Computed values

Task: estimate the DFT-HSE06 result for layered hexagonal AlN.
Answer: average volume per atom 10 A^3/atom
Experimentally, AlN (P63mc) has a volume of 10.43 Å³/atom (diffraction).

Q: What does DFT-r2SCAN give for Na2LuScO4 [R-3m, No. 166]?
A: The average volume per atom is 12 A^3/atom.

Task: estimate the DFT-r2SCAN result for orthorhombic LaLuO3.
Answer: average volume per atom 15 A^3/atom

Task: estimate the DFT-r2SCAN result for LiPt2 [Fd-3m, No. 227].
Answer: average volume per atom 17 A^3/atom
Experiment gives LiPt2 (Fd-3m) a volume of 18.29 Å³/atom (diffraction).

Q: What does DFT-HSE06 give for Mn2O3 [R-3, No. 148]?
A: The average volume per atom is 10 A^3/atom.
In experiments on Mn2O3 (Ia-3), the volume is 10.44 Å³/atom (diffraction).

Task: estimate the DFT-r2SCAN result for Mg7Pt8Zn2Ge8 [R3m, No. 160].
Answer: average volume per atom 18 A^3/atom

Task: estimate the DFT-r2SCAN result for PtGeO4 [Fdd2, No. 43].
Answer: average volume per atom 10 A^3/atom

Task: estimate the r2SCAN+rVV10 result for PbNb6S8 [P-3, No. 147].
Answer: average volume per atom 18 A^3/atom

Task: estimate the DFT-PBEsol result for Li2CaCu2As2 [R-3m, No. 166].
Answer: average volume per atom 16 A^3/atom

Q: What does DFT-r2SCAN give for CaAlSi [P63/mmc, No. 194]?
A: The average volume per atom is 22 A^3/atom.

Task: estimate the DFT-r2SCAN result for Mg4ScO4N [I4/m, No. 87].
Answer: average volume per atom 10 A^3/atom

Q: What does r2SCAN+rVV10 give for NiS [P4/nmm, No. 129]?
A: The average volume per atom is 16 A^3/atom.
Experiment gives NiS (R3m) a volume of 14.02 Å³/atom (diffraction).

Task: estimate the DFT-PBEsol result for Ba2AlGeSi2 [P-6m2, No. 187].
Answer: average volume per atom 26 A^3/atom

Q: What does r2SCAN+rVV10 give for ZrGa2 [Cmmm, No. 65]?
A: The average volume per atom is 18 A^3/atom.
In the lab, it shows a volume of 17.69 Å³/atom (diffraction).

Q: What does DFT-PBEsol give for Sc2ReOs3 [P63/mmc, No. 194]?
A: The average volume per atom is 16 A^3/atom.

Task: estimate the DFT-r2SCAN result for CsAu(IO3)4 [C2, No. 5].
Answer: average volume per atom 18 A^3/atom
In experiments on it, the volume is 17.16 Å³/atom (293 K, diffraction).

Task: estimate the r2SCAN+rVV10 result for LaY2IrCl3 [P21/m, No. 11].
Answer: average volume per atom 28 A^3/atom

Task: estimate the DFT-r2SCAN result for NiSiTe [F-43m, No. 216].
Answer: average volume per atom 18 A^3/atom

Task: estimate the DFT-r2SCAN result for BeAs2 [I41/amd].
Answer: average volume per atom 19 A^3/atom

Q: What does DFT-r2SCAN give for Ni2GaAs [Pmn21, No. 31] (ISPIN = 1)?
A: The average volume per atom is 13 A^3/atom.

Q: What does r2SCAN+rVV10 give for beta-CdC2O4?
A: The average volume per atom is 11 A^3/atom.
Experiment gives it a volume of 11.66 Å³/atom (293 K, diffraction).

Task: estimate the r2SCAN+rVV10 result for Y3IrI2Br [P21/m, No. 11].
Answer: average volume per atom 30 A^3/atom

Task: estimate the DFT-r2SCAN result for NaSbO2 [C2/c].
Answer: average volume per atom 15 A^3/atom

Q: What does DFT-PBEsol give for AgIn2 [P-3m1]?
A: The average volume per atom is 22 A^3/atom.
Experimentally, AgIn2 (I4/mcm) has a volume of 22.17 Å³/atom (diffraction).

Task: estimate the r2SCAN+rVV10 result for LiBiNb2S4 [R-3m].
Answer: average volume per atom 19 A^3/atom

Q: What does r2SCAN+rVV10 give for NbS3-I?
A: The average volume per atom is 19 A^3/atom.

Q: What does DFT-r2SCAN give for ScSe [P63/mmc]?
A: The average volume per atom is 21 A^3/atom.
Experiment gives ScSe (Fm-3m) a volume of 20.09 Å³/atom (diffraction).

Q: What does DFT-r2SCAN give for Hg3Se2Cl2 [I213]?
A: The average volume per atom is 28 A^3/atom.
Experiment gives Hg3Se2Cl2 (I213) a volume of 26.56 Å³/atom (diffraction).

Task: estimate the DFT-r2SCAN result for LiP3S2 [P-3m1].
Answer: average volume per atom 16 A^3/atom

Task: estimate the DFT-HSE06 result for CsNaSiF6 [F-43m].
Answer: average volume per atom 17 A^3/atom

Task: estimate the DFT-PBE result for Ti2CH [R-3m, No. 166].
Answer: average volume per atom 10 A^3/atom

Task: estimate the DFT-r2SCAN result for HfCuAl2 [P4/mmm, No. 123].
Answer: average volume per atom 16 A^3/atom